First-principles data

We ran r2SCAN+D3(BJ) on C$_2$H$_6$Te$_2$ (P2$_1$2$_1$2$_1$) and found that its m$_e$* is 0.99 m_e.
When wolframite indium niobate (-1.6% uniaxial strain along [100]) is calculated with PBEsol, the V/N is 12.0 Å3/atom. Experimentally, unstrained InNbO4 (P2/c) has a volume of 11.96 Å³/atom (diffraction).
We ran r2SCAN on CaLaYCu$_6$ (P6/mmm) and found that its formation energy from the elements is -0.16 eV atom⁻¹.
We ran HSE06 on RbCaSbCl6 (P312) and found that its V/N is 34.7 Å3/atom.